DFT results

compound, space group, system, method, result, experimental value
BaMg2Bi2, P-3m1, "ε_biaxial = +1.5%, strain plane (0001)", DFT (PBE), lattice parameter a 4.993 Å; lattice parameter c 8.257 Å, "unstrained BaMg2Bi2 (P-3m1): a = 4.86, c = 8.22 Å (diffraction)"
Al2GaB3N3P3, P-62m, -, PBE+D3(BJ), lattice parameter a 5.495 Å; lattice parameter c 6.575 Å, -
TaNb2Ru9, P-3m1, -, DFT (PBEsol), lattice parameter a 5.446 Å; lattice parameter c 6.674 Å; theoretical density 12.37 g/cm3; mean nearest-neighbour (NN) spacing 2.722 Å; mean bond length at the Nb site for 12-fold coordination 2.723 Å, -
Y2ScInN4, R-3m, "Hf replacing Sc (Hf(Sc)), 1 of 4 replaced", DFT (PBEsol), lattice parameter a 3.345 Å; lattice parameter c 32.26 Å; average distance from the dopant site to its 6 nearest neighbors 2.266 Å; relative variation of the volume per atom -0.301 %, -
MgO, Fm-3m, "N substituting for O, 1 in 27", DFT (PBE), lattice parameter a 4.255 Å; average distance from the dopant site to its 6 nearest neighbors 2.143 Å; relative variation of the volume per atom 0.583 %, -
HfTi2C3, P-3m1, -, r2SCAN meta-GGA, lattice parameter a 3.145 Å; lattice parameter c 7.673 Å, -
SnSi5, P-3m1, "P replacing Si (P(Si)) (site 3 of 5), dopant: P, 2.5%", DFT (PBEsol), lattice parameter a 3.949 Å; lattice parameter c 19.57 Å; average distance from the dopant site to its 4 nearest neighbors 2.379 Å; relative variation of the volume per atom -0.257 %, -
BaZrO3, Cmmm, "In substituting for Zr, under +0.8% of biaxial strain in the (110) plane, 25% In", DFT (PBE), lattice parameter a 5.986 Å; unit cell dimension b 6.027 Å; lattice parameter c 4.262 Å; average distance from the dopant site to its 6 nearest neighbors 2.180 Å; relative variation of the volume per atom 0.645 %, -
ScAl5N6, R3, -, DFT (PBE), lattice parameter a 5.571 Å; lattice parameter c 15.07 Å, -
Pb3Se2Te, C2/m, "As replacing Se (As(Se)) (site 2 of 2), dopant: As, 25%", DFT-LDA, lattice parameter a 18.90 Å; unit cell dimension b 4.311 Å; lattice parameter c 8.638 Å; average distance from the dopant site to its 6 nearest neighbors 2.945 Å; relative variation of the volume per atom -1.948 %, -
CaF2, Fm-3m, -, DFT (PBE), lattice parameter a 5.514 Å; theoretical density 3.093 g/cm3; mean nearest-neighbour (NN) spacing 2.388 Å; mean bond length at the Ca site for 8-fold coordination 2.388 Å, "a = 5.451 Å, density 3.18 g/cm³ (cubic, 293 K)"
Pt2CuAl, P4/mmm, "Ag replacing Pt (Ag(Pt)), 1 of 16 replaced", DFT-LDA, lattice parameter a 3.924 Å; lattice parameter c 3.489 Å; average distance from the dopant site to its 12 nearest neighbors 2.694 Å; relative variation of the volume per atom 0.401 %, -
InGa2P2As, P3m1, "Si substituting for P (next to 3 Ga and 1 In), 25% Si", DFT (PBEsol), lattice parameter a 3.998 Å; lattice parameter c 9.956 Å; average distance from the dopant site to its 4 nearest neighbors 2.487 Å; relative variation of the volume per atom 1.244 %, -
α-cristobalite gallium(III) phosphate, -, -, DFT-LDA, lattice parameter a 6.829 Å; unit cell dimension b 6.870 Å; lattice parameter c 6.785 Å; theoretical density 3.436 g/cm3; mean nearest-neighbour (NN) spacing 1.581 Å; shortest nearest-neighbor distance 1.535 Å, "a = 6.967, b = 6.967, c = 6.866 Å (diffraction, on the paper's own axes), density 3.26 g/cm³ (orthorhombic (pseudotetragonal), metastable modification, X-ray density)"
ordered TaAs0.5P0.5, Imm2, -, DFT (PBE), lattice parameter a 3.380 Å; unit cell dimension b 3.420 Å; lattice parameter c 11.60 Å; theoretical density 11.59 g/cm3; mean nearest-neighbour (NN) spacing 2.560 Å; shortest nearest-neighbor distance 2.530 Å, -
LiAlPI, R3m, "Mg replacing Li (Mg(Li)), 1 of 7 replaced", DFT-LDA, lattice parameter a 4.224 Å; lattice parameter c 19.59 Å; average distance from the dopant site to its 3 nearest neighbors 2.484 Å; relative variation of the volume per atom 2.842 %, -
RbAuSe, Cmcm, "ε_biaxial = +1.6%, strain plane (100)", DFT (PBEsol), lattice parameter a 6.756 Å; unit cell dimension b 8.492 Å; lattice parameter c 6.901 Å, "RbAuSe (Cmcm): a = 6.782, b = 8.332, c = 6.744 Å (diffraction, on the paper's own axes)"
silicon(IV) oxide (SiO2), Pna2_1, -, DFT (PBE), lattice parameter a 5.137 Å; unit cell dimension b 7.096 Å; lattice parameter c 5.079 Å; theoretical density 2.156 g/cm3; mean nearest-neighbour (NN) spacing 1.636 Å; shortest nearest-neighbor distance 1.636 Å, SiO2 (hexagonal): density 2650 kg/m³ (298 K)
CuPt-type GaAs0.5Sb0.5, -, "Se replacing As (Se(As)), 1 of 7 replaced", DFT (PBEsol), lattice parameter a 4.205 Å; lattice parameter c 20.38 Å; average distance from the dopant site to its 4 nearest neighbors 2.612 Å; relative variation of the volume per atom 1.373 %, -
potassium tetrachloridoferrate(III) (KFeCl4), P2_1/c, "S replacing Cl (S(Cl)) (site 2 of 4), 1 of 16 replaced", r2SCAN meta-GGA, lattice parameter a 7.336 Å; unit cell dimension b 9.987 Å; lattice parameter c 11.89 Å; average distance from the impurity site to its closest neighbour 2.153 Å; relative variation of the volume per atom -0.716 %, -
TaNbN, P31m, "O substituting for N (site 2 of 2), 1 in 9", r2SCAN meta-GGA, lattice parameter a 5.293 Å; lattice parameter c 4.976 Å; average distance from the dopant site to its 6 nearest neighbors 2.175 Å; relative variation of the volume per atom 0.121 %, -
Sc2AlGaO6, R3, "Ca replacing Sc (Ca(Sc)) (site 2 of 2), 1 of 8 replaced", DFT (PBEsol), lattice parameter a 5.152 Å; lattice parameter c 13.42 Å; average distance from the dopant site to its 6 nearest neighbors 2.302 Å; relative variation of the volume per atom 0.791 %, -
Sr3GaP3, Cmce, -, DFT (PBEsol), lattice parameter a 18.63 Å; unit cell dimension b 6.345 Å; lattice parameter c 12.31 Å, "a = 18.786, b = 6.387, c = 12.403 Å (single crystal, 200 K, single-crystal X-ray diffraction, on the paper's own axes)"
SnWO5, Pmc2_1, -, r2SCAN meta-GGA, lattice parameter a 3.760 Å; unit cell dimension b 7.674 Å; lattice parameter c 6.390 Å, -
Li2AgF4, C2/c, "Mg replacing Li (Mg(Li)) (site 1 of 2), dopant: Mg, 12.5%", DFT (PBE), lattice parameter a 11.40 Å; unit cell dimension b 5.993 Å; lattice parameter c 5.108 Å; average distance from the dopant site to its 6 nearest neighbors 2.004 Å; relative variation of the volume per atom 2.292 %, -
CaHfNi10, P6/mmm, "Cd replacing Ni (Cd(Ni)) (site 1 of 3), dopant: Cd, 3.33%", DFT (PBEsol), lattice parameter a 4.752 Å; lattice parameter c 7.882 Å; average distance from the dopant site to its 6 nearest neighbors 2.522 Å; relative variation of the volume per atom 2.092 %, -
ordered Ga0.5In0.5N, P3m1, -, DFT-LDA, lattice parameter a 3.319 Å; lattice parameter c 5.450 Å, -
ordered AlSe0.5S0.5, P-6m2, "C replacing Al (C(Al)) (next to 1 Al and 3 S), 1 of 16 replaced", PBE+D3(BJ), lattice parameter a 3.614 Å; lattice parameter c 15.73 Å; average distance from the dopant site to its 4 nearest neighbors 2.000 Å; relative variation of the volume per atom -2.955 %, -
β-molybdenum diboride, R-3m, "O replacing B (O(B)) (site 1 of 2), 1 of 16 replaced", DFT (PBEsol), lattice parameter a 3.015 Å; lattice parameter c 20.84 Å; average distance from the dopant site to its 3 nearest neighbors 2.120 Å; relative variation of the volume per atom 1.051 %, -
ordered PbSe0.5Te0.5, R-3m, -, DFT (PBE), lattice parameter a 4.519 Å; lattice parameter c 44.29 Å, -
CSi3, P3m1, "ε_biaxial = -0.5%, strain plane (0001)", DFT (PBEsol), lattice parameter a 3.369 Å; lattice parameter c 11.78 Å, -
TiNiSi, F-43m, "Co substituting for Ni, 12.5% Co", DFT (PBEsol), lattice parameter a 5.517 Å; average distance from the dopant site to its 8 nearest neighbors 2.370 Å; relative variation of the volume per atom 0.118 %, -